Task: estimate the PBEsol+U+V (U and V by linear response) result for RbCuF4 (I4/mcm, No. 140) (element: Cu).
Answer: band gap calculated with PBEsol+U+V 2.32 eV

Task: estimate the HSEsol result for Ca3SeS2 (I4/mmm, No. 139).
Answer: calculated min. direct gap 3.24 eV, mass density 3.10 g/cm3 and energy above the convex hull of competing phases 12 meV per atom

Q: What does G0W0 with spin-orbit coupling give for Rb2SnSb2 (Ibam)?
A: The calculated Eg is 1.48 eV.

Task: estimate the r²SCAN result for La2TiO5 (P21/m, No. 11).
Answer: average volume per atom 15.4 A^3/atom
Experimentally, La2TiO5 (Pnma) has a volume of 15.46 Å³/atom (293 K, diffraction).

Q: What does r²SCAN with spin-orbit coupling give for Tl2CdSnTe4 (I-42m) (temperature: 300, doping: 20)?
A: The transport effective mass of electrons for n = 10²⁰ cm⁻³ at 300 K is 0.28 m_0, the peak thermoelectric power factor (PF) for electrons at 300 K with a constant relaxation time of 10 fs is 10.5 μW/(cm K²), the maximum n-type power factor along the best axis at 300 K (τ = 10 fs) is 11.1 μW/(cm K²), the hole conductivity effective mass m*c (p = 10²⁰ cm⁻³, T = 300 K) is 0.53 m_0, the peak thermoelectric power factor (PF) for holes at 300 K with a constant relaxation time of 10 fs is 3.3 μW/(cm K²) and the peak thermoelectric power factor (PF) for holes along the most favourable axis at 300 K with a constant relaxation time of 10 fs is 4.3 μW/(cm K²).

Task: estimate the HSE result for Fe2O3 (Cmc21, No. 36).
Answer: average volume per atom 15.9 A^3/atom
In the lab, Fe2O3 (R-3c) shows a volume of 10.06 Å³/atom (diffraction).

Task: estimate the r²SCAN result for CaZnSn (P63mc, No. 186).
Answer: enthalpy of formation -0.59 eV atom⁻¹

Task: estimate the GGA-PBE result for TlTaCl6 (R-3, No. 148).
Answer: enthalpy of formation -1.35 eV atom⁻¹

Task: estimate the r²SCAN+rVV10 result for Rb2NaGdF6 (I4/m, No. 87).
Answer: average volume per atom 17.2 A^3/atom

Task: estimate the r²SCAN result for Cr3O4(OH)F (Cm, No. 8) (remark: the magnetic order is undecided).
Answer: magnetic moment per atom 0.80 Bohr magnetons per atom

Task: estimate the r²SCAN result for Zr2NiZnB2 (Amm2).
Answer: magnetic moment per atom 0.00 Bohr magnetons per atom

Task: estimate the r²SCAN result for ordered chalcopyrite ZnSnP2.
Answer: average volume per atom 22.6 A^3/atom

Q: What does r²SCAN+rVV10 give for MgSe2I (P2, No. 3)?
A: The enthalpy of formation is -0.74 eV atom⁻¹.

Q: What does r²SCAN+rVV10 give for Fe5GeTe2 (Cm)?
A: The mass density is 7.04 g/cm3, the energy above the convex hull of competing phases is 80 meV per atom, the crystal binding energy relative to isolated atoms is 4.23 eV atom⁻¹ and the density of states at the Fermi level is 0.32 per eV per atom.

Q: What does r²SCAN give for MoP (Pnma, No. 62)?
A: The magnetic moment per atom is 0.00 Bohr magnetons per atom.

Task: estimate the r²SCAN+rVV10 result for Mg2Al2SbSe5 (P-3m1).
Answer: magnetic moment per atom 0.00 Bohr magnetons per atom

Q: What does r²SCAN give for double perovskite Ba2NiMoO6 (Fm-3m, No. 225)?
A: The mass density is 6.69 g/cm3, the energy above the convex hull of competing phases is -35 meV per atom and the crystal binding energy relative to isolated atoms is 5.66 eV atom⁻¹.

Q: What does HSE give for Rb2BiTaO6 (Fm-3m, No. 225)?
A: The calculated min. direct gap is 2.00 eV, the mass density is 7.91 g/cm3 and the energy above the convex hull of competing phases is 87 meV per atom.

Task: estimate the r²SCAN result for Cs2NiSbAs (Amm2).
Answer: average volume per atom 35.4 A^3/atom

Task: estimate the mBJ result for NaInSn2 (P212121).
Answer: calculated TB-mBJ bandgap 0.48 eV

Q: What does r²SCAN give for Hg2GeSiO6 (Pmn21)?
A: The calculated Eg is 2.65 eV.

Task: estimate the r²SCAN+rVV10 result for CaPt2Pb (P63/mmc).
Answer: magnetic moment per atom 0.00 Bohr magnetons per atom

Task: estimate the r²SCAN result for Ca2Ge2ICl5 (P3m1, No. 156).
Answer: average volume per atom 30.5 A^3/atom

Q: What does HSE give for NaLi2Sb (Fm-3m)?
A: The calculated Eg is 1.23 eV.

Task: estimate the r²SCAN+rVV10 result for Ba2(OH)4·3H2O (Pm, No. 6).
Answer: average volume per atom 9.9 A^3/atom

Task: estimate the HSE result for HfNCl (P3m1).
Answer: calculated min. direct gap 4.88 eV
Experiment gives HfNCl (R-3m) a smallest direct gap of 4.0 eV (powder, optical spectroscopy).

Q: What does r²SCAN give for ZrBe5 (P6/mmm, No. 191) (ISPIN = 1)?
A: The average volume per atom is 10.4 A^3/atom.

Q: What does r²SCAN give for CaBeVN3 (Cc, No. 9)?
A: The average volume per atom is 12.8 A^3/atom.

Q: What does r²SCAN+rVV10, Reuss's bound at 300 K give for NaSnN (P63mc, No. 186)?
A: The r2SCAN Reuss-averaged bulk modulus at 300 K is 55 GPa.

Task: estimate the GGA-PBE result for Mg2Au3Ga (P-3m1, No. 164).
Answer: magnetic moment per atom 0.00 Bohr magnetons per atom

Task: estimate the HSE result for Cs3LiPt2Se4 (Immm, No. 71).
Answer: calculated min. direct gap 2.26 eV

Q: What does r²SCAN+rVV10 give for Ba2CuO2I2 (C2/m, No. 12)?
A: The mass density is 5.03 g/cm3 and the crystal binding energy relative to isolated atoms is 4.40 eV atom⁻¹.